Compound	Symmetry	Case	Method	Remark	Result	expt.
tetragonal LuNi$_{2}$B$_{2}$C	#139	under uniaxial strain of +0.5% in the [001] direction	HSE06	-	density of states within about 0.2 eV of the Fermi level 0.397 states/eV per atom; energy relative to the unstrained cell 0.108 meV/atom; uniaxial stress, positive in tension 0.929 GPa	-
rhombohedral AuGaS$_{2}$	#166	-	r2SCAN	-	bulk modulus 83 GPa	-
CoPt2Sn	P4/mmm	-	PBEsol	not the ground state	energy of formation -0.25 eV per atom	-
MgIn8	I4/mmm	-	r2SCAN	without LO-TO splitting	top optical phonon 154 cm⁻¹	-
orthorhombic InPO$_{4}$	#65	shear strain of +5.4% between the [010] and [100] directions	r2SCAN	doubtful: two programs disagree under PBEsol	lowest optical phonon at the zone centre (negative if imaginary) -137.5 cm⁻¹	-
cubic Cu$_{3}$PS$_{4}$	#215	-	HSE06	without LO-TO splitting	top optical phonon 486 cm⁻¹	Cu3PS4 (Pmn21): highest zone-centre phonon = 539 cm⁻¹ (298 K, A' mode, IR and Raman)
tetragonal KCaSb	#129	-	rVV10	-	elastic constant C13 14.60 GPa; elastic constant C33 33.76 GPa; elastic constant C44 5.93 GPa; Poisson's ratio (Hill average) 0.297; longitudinal speed of sound in a polycrystal 3.352 km/s; transverse speed of sound in a polycrystal 1.800 km/s	-
Zr2Pt2GeSi	R3m	-	LDA	-	calculated smallest direct gap 1.587 eV	-
cubic ScZrRhCu	#216	ε$_{biax}$ = +0.75% in the (001) plane	LDA+SOC	-	density of states within about 0.2 eV of the Fermi level 0.782 states/eV per atom; mean Fermi velocity 3.724 10⁵ m/s	-
orthorhombic FrCs$_{3}$Br$_{4}$	#65	-	r2SCAN+D3(BJ)+SOC	doubtful	hole mass (harmonic mean over directions) 1.508 m_e	-
D022 VPd$_{3}$	#139	+2% equibiaxial strain in (001), other strain components zero	PBEsol	without LO-TO splitting	top optical phonon 205 cm⁻¹	-
trigonal ScGaAlN$_{3}$	#156	under uniaxial strain of -1% in the [1$\bar{1}$00] direction	r2SCAN	-	lowest optical phonon at the zone centre (negative if imaginary) 136.2 cm⁻¹; mean lattice thermal conductivity at 300 K 11.45 W/(m K); lattice thermal conductivity across the c axis at 300 K 12.59 W/(m K); lattice thermal conductivity along the c axis at 300 K 9.184 W/(m K); mean lattice thermal conductivity at 300 K with a single isotope of each element 11.49 W/(m K)	-
monoclinic BaSr$_{3}$Cu$_{4}$Sb$_{4}$	#12	-	MS-B86bl	-	density of states within about 0.4 eV of the Fermi level 0.204 states/eV per atom	-
trigonal LaZrCo$_{2}$Si$_{2}$	#164	-	r2SCAN	without LO-TO splitting	top optical phonon 315 cm⁻¹	-
Cu3In4	Cmmm	-	OFR2	-	density of states within about 0.2 eV of the Fermi level 0.324 states/eV per atom	-
tetragonal BaSrSbF	#129	-	r2SCAN	-	volume 32.1 Å³ per atom	-
tetragonal Y$_{2}$NBi	#129	ε$_{biax}$ = -2% in the (110) plane	PET-OMAD-S (machine-learned potential)	-	energy relative to the unstrained cell 11.16 meV/atom; mean in-plane stress, positive in tension -4.028 GPa	-
rhombohedral BaTiP$_{2}$	#166	at the lattice parameters of BaZrP$_{2}$	r2SCAN	-	lowest optical phonon at the zone centre (negative if imaginary) 77.18 cm⁻¹	-
tetragonal Zn$_{5}$S$_{3}$Se$_{2}$	#119	-	LDA	-	volume 20.2 Å³ per atom	-
Ba2Mn2FeCoP4	C222	-	PBEsol	-	density of states within about 0.2 eV of the Fermi level 0.686 states/eV per atom	-
MgHe2TiF6	Fm-3m	-	PBEsol	-	bulk modulus 83 GPa	-
tetragonal Mg$_{2}$AlSn	#139	-	HISS+SOC	-	density of states within about 0.2 eV of the Fermi level 0.346 states/eV per atom; mean Fermi velocity 13.88 10⁵ m/s	-
fcc Pt	-	-	r2SCAN	-	volume 15.3 Å³ per atom	volume = 15.08 Å³/atom (diffraction)
monoclinic InHgBi$_{2}$As$_{2}$	#6	-	r2SCAN+SOC	-	density of states within about 0.2 eV of the Fermi level 0.443 states/eV per atom	-